Within r2SCAN, Mg<sub>7</sub>FeO<sub>8</sub> (magnesium iron oxide) in #123 is found to have a volume of 9.3 Å³ per atom.
Within PET-OMat-S (machine-learned potential), BaF<sub>2</sub> (barium fluoride) in #129 (-1.5% axial strain in the [110] direction) is found to have a volume of 19.0 Å³ per atom. Experiment gives unstrained BaF2 (Fm-3m) a volume of 19.86 Å³/atom (diffraction).
HfZrW<sub>2</sub>C<sub>2</sub>N<sub>2</sub> in #12 was studied in PBEsol, where its volume equals 11.1 Å³ per atom.
LiNaAl2Se4 in Fmm2 was studied in PBEsol, where its volume equals 24.6 Å³ per atom.
intermetallic Sc<sub>5</sub>Pb<sub>4</sub> in #12 was studied in LDA, where its volume equals 22.9 Å³ per atom.
C12H12O4 in C2/m was studied in rVV10, where its volume equals 8.5 Å³ per atom. As measured, it has a volume of 9.20 Å³/atom (293 K, diffraction).
CoSb2-type IrN<sub>2</sub> was studied in HSE06, where its volume equals 9.1 Å³ per atom.
ZnS in P3m1 was studied in PET-OMat-S+D3(BJ) (machine-learned potential), where its volume equals 19.5 Å³ per atom. When ZnS (4-layer polytype, P63mc) is measured, the volume is 19.81 Å³/atom (diffraction).
Within rev-vdW-DF2, NS2 in P42nm (at 4 GPa) is found to have a volume of 16.4 Å³ per atom.
Within PBEsol, La<sub>2</sub>MnFeO<sub>6</sub> (lanthanum manganese iron oxide) in #148 is found to have a volume of 11.4 Å³ per atom.
Within PBEsol, Ba<sub>2</sub>SrMgTe<sub>4</sub> (barium strontium magnesium telluride) in #10 is found to have a volume of 36.2 Å³ per atom.
Mn<sub>3</sub>B<sub>4</sub> (manganese boride) in #71 ((010) biaxial strain, ε = -1%) was studied in SevenNet-0 (machine-learned potential), where its volume equals 7.9 Å³ per atom. In experiments on unstrained Mn3B4 (Immm), the volume is 8.24 Å³/atom (diffraction).
Within r2SCAN, VW2 in I4/mmm is found to have a volume of 15.0 Å³ per atom.
Within r2SCAN, Mn<sub>4</sub>SnSe<sub>8</sub> (manganese tin selenide) in #166 (NSP calculation) is found to have a volume of 21.7 Å³ per atom.
Y<sub>2</sub>CoMnCSi<sub>2</sub> in #8 (-2% axial strain in the [001] direction) was studied in r2SCAN, where its volume equals 15.3 Å³ per atom.
Within MACE-MPA-0 (machine-learned potential), NdMgPO in #166 is found to have a volume of 18.8 Å³ per atom.